r²SCAN+D3(BJ) run on Mo4SSe7 (Pm), +1.5% biaxial strain in the (001) plane finished: longest distance from S to its first shell of neighbours = 2.425 Å, strain normal to the (001) plane = -0.633 %
PBE run on SnSi2Ge3 (P3m1) finished: formation energy = 0.10 eV/atom
SevenNet-l3i5 (machine-learned potential) run on Mg2Na2SiSe (Pmm2) (remark: without LO-TO splitting) finished: highest zone-center phonon = 389 cm-1
PBE+D3(BJ) run on ordered Mg0.5Zn0.5Cl2 (P2/m) finished: volume = 21.6 Å³/atom
r²SCAN+rVV10 run on ReMoTe4 (P-6m2), P = 3 GPa finished: calculated band gap = 0.00 eV
PBE run on AlGa2InSb4 (P1), P1 ordered phase, 80% dissimilar pairs finished: density = 5.038 g/cm³, mean distance to the nearest neighbour = 2.714 Å, lattice constant a = 7.743 Å, lattice constant b = 8.952 Å, lattice constant c = 8.956 Å
PET-MAD-S 1.6+D3(BJ) (machine-learned potential) run on NbIr2BiS8 (Pmn21) finished: lowest optical phonon at the zone centre (negative if imaginary) = 20.45 cm⁻¹
LDA run on HfC (Fm-3m), lattice fixed to that of NbC finished: density of states within about 0.2 eV of the Fermi level = 0.134 states/eV per atom, shear modulus (Hill average) = 251.0 GPa, Young's modulus (Hill average) = 624.5 GPa, elastic constant C12 = 166.2 GPa, elastic constant C44 = 196.6 GPa, transverse speed of sound in a polycrystal = 4.133 km/s [expt.: unstrained HfC (B1 NaCl, Fm-3m): Young's modulus 461 GPa (298 K), C12 114 GPa (298 K); unstrained HfC (Fm-3m): shear modulus 195 GPa (room-temperature experiment of Brown et al. 1966), C44 180 GPa]